Calculated properties

When Ge3Hf3N8 [R3] is calculated with PET-OMAD-S (machine-learned potential), the formation energy is -0.8 eV per atom. When Sn$_2$Ge$_3$Si$_7$ [P3m1] is calculated with GGA-PBEsol, the formation energy is 0.1 eV per atom. We ran SevenNet-l3i5 (machine-learned potential) on Sc$_2$YLuO$_6$ [P3m1] and found that its formation energy is -3.5 eV per atom. When Fe$_3$Co$_2$Ni [P-3m1] is calculated with PET-OMat-S (machine-learned potential), the formation energy is 0.0 eV per atom. We ran GGA-PBE on ordered Mg$_{0.25}$Zn$_{0.75}$O [P3m1] and found that its formation energy is -1.8 eV per atom. We ran GGA-PBE on Ga3Al2PAs4 [R3m] and found that its formation energy is -0.4 eV per atom. When HfRuN$_2$ [P-6m2] is calculated with SevenNet-0 (machine-learned potential), the formation energy is -0.5 eV per atom. We ran GGA-PBEsol on CaCo$_2$As$_2$ [I4/mmm] and found that its formation energy is -0.6 eV per atom. When Sn$_2$Pt$_2$S$_7$Se [Cm] is calculated with rSCAN (remark: doubtful: it includes the strain energy of another functional's geometry), the formation energy is -0.5 eV per atom. We ran SevenNet-l3i5+D3(BJ) (machine-learned potential) on Sr$_2$SnTiO$_6$ [Pmm2] and found that its formation energy is -2.8 eV per atom. We ran DFT-LDA on GeTe [P6$_3$/mmc] and found that its formation energy is 0.0 eV per atom. When GeTe (R3m) is measured, the formation enthalpy is -49.5 kJ/mol (powder, 298 K). We ran GGA-PBEsol on Cu2STe [P3m1] and found that its formation energy is -0.1 eV per atom. We ran GGA-PBE on GaAlNSb [P-6m2] and found that its formation energy is 0.8 eV per atom. We ran PET-OMat-S (machine-learned potential) on Fe$_2$PdNiB$_2$ [Fmm2] and found that its formation energy is -0.1 eV per atom. We ran DFT-LDA on orthorhombic Mg2CdWO6 [Imm2] and found that its formation energy is -2.3 eV per atom. We ran GGA-PBEsol on Ru$_2$Si [Pnma] and found that its formation energy is -0.4 eV per atom. When ordered Hf$_{0.5}$Ti$_{0.5}$Ge [P2$_1$/m] is calculated with PBEsol+D3(BJ), the formation energy is -0.8 eV per atom. We ran PBE+U on MgCo2Zn7O10 [P3m1] and found that its formation energy is -1.8 eV per atom. We ran PBE+D3(BJ) on TaPtS$_4$ [P2/m] and found that its formation energy is -0.7 eV per atom. When InGaSe2 [P-6m2] is calculated with MACE-MPA-0+D3(BJ) (machine-learned potential), the formation energy is -0.5 eV per atom. We ran PET-OMat-S (machine-learned potential) on Y5Pt2Bi [I4/mcm] and found that its formation energy is -0.9 eV per atom. We ran r²SCAN+D3(BJ) on GaB$_5$N$_3$P$_3$ [Amm2] and found that its formation energy is -0.1 eV per atom. When FeNi$_2$ZnAl$_2$ [Pm] is calculated with GGA-PBE, the formation energy is -0.4 eV per atom. We ran r²SCAN on monoclinic WMoP3Bi [Cm] and found that its formation energy is -0.1 eV per atom.